DFT results

Calculations on a 2D slab of MnSiS3 with rev-vdW-DF2 yield a total density of states (TDOS) at E_F of 0.428 states/eV per atom, a spin polarization near the Fermi level of -41.62 % and a largest atomic spin magnetic moment of 2.400 μ_B. With MACE-MPA-0 (machine-learned potential), we obtain for WIrO4 (Pmmm, no. 47) (+1% uniaxial strain along [100]) (remark: doubtful: it relaxed to a cell whose proportions differ from the given one's by over 8%) an elastic strain energy of 1.071 meV/atom and a uniaxial stress σ (positive in tension) of 2.961 GPa. Experiment gives YTaO4 (C2/c) a formation enthalpy of -2067 kJ/mol (powder, 298 K, oxide melt solution calorimetry). Calculations on fergusonite YTaO4 (C2/c, no. 15) with PBE (remark: doubtful: it includes the strain energy of another functional's geometry) yield a heat of formation of -3.34 eV atom⁻¹. Calculations on Bi3Sb (R3m, no. 160) (+1.5% biaxial strain in the (0001) plane) with PET-OMAD-S (machine-learned potential) (remark: without LO-TO splitting) yield a highest Γ-point phonon frequency of 122 cm-1. With r2SCAN, we obtain for SnSi4C (P3m1, no. 156) (+0.8% biaxial strain in the (0001) plane) a lattice constant a of 3.751 Å, a c lattice constant of 9.362 Å, a density of 3.537 g/cm^3, an average nearest-neighbor distance of 2.194 Å, a minimum first-shell distance around Si of 1.907 Å and a maximum distance from Si to its first-shell neighbors of 2.570 Å. With PBEsol, we obtain for CrRuCuGa (P4mm) (at 12 GPa) an electronic density of states near the Fermi level (within about 0.4 eV) of 0.702 states/eV per atom and a largest atomic spin magnetic moment of 3.046 μ_B. Calculations on Cs2AgScCl6 (P-3m1, no. 164) with PET-OMat-S (machine-learned potential) yield a heat of formation of -1.97 eV atom⁻¹. Calculations on Sr2TiGeO6 (Fm-3m, no. 225) (on the lattice of Sr2ZrGeO6) with PBE+U yield a computed direct gap E_g,dir of 2.324 eV. Calculations on ScBi2FeO6 (R3, no. 146) (+1.5% uniaxial strain along [0001], other dimensions held) with PBEsol (remark: not the ground state) yield a computed band-gap energy of 0.90 eV. Calculations on a 2D slab of FeTaSe4 (+2.4% uniaxial strain along a shortest lattice vector) with PET-MAD-S 1.6 (machine-learned potential) yield a frequency of the lowest Γ-point optical mode (negative values denote imaginary frequencies) of 66.59 cm-1. With r²SCAN+rVV10, we obtain for SnSSe (P-6m2) (on the lattice of TiSSe) an electronic density of states near the Fermi level (within about 0.2 eV) of 0.360 states/eV per atom. Calculations on Sn2SSe3 (P2/m, no. 10) (+1.2% biaxial strain in the (001) plane) with optB88-vdW yield a harmonic mean of the directional hole effective masses of 0.521 mₑ. With optB86b-vdW, we obtain for cubic perovskite BaTiO3 (+1.5% biaxial strain in the (001) plane, other dimensions held) (remark: doubtful) a harmonic mean of the directional hole effective masses of 1.152 mₑ. Experimentally, unstrained GaS (P63/mmc) has a volume of 21.57 Å³/atom (diffraction). With PBE+D3(BJ), we obtain for beta-GaS (+2% biaxial strain in the (0001) plane) a volume per atom of 22.4 Å³/atom. Calculations on ZrSSe (P3m1, no. 156) with GW (G0W0 from PBE) yield a computed direct gap E_g,dir of 2.065 eV. With PBEsol, we obtain for ScAl3O6 (R3, no. 146) (+2.4% uniaxial strain along [0001]) a frequency of the lowest Γ-point optical mode (negative values denote imaginary frequencies) of 235.2 cm-1.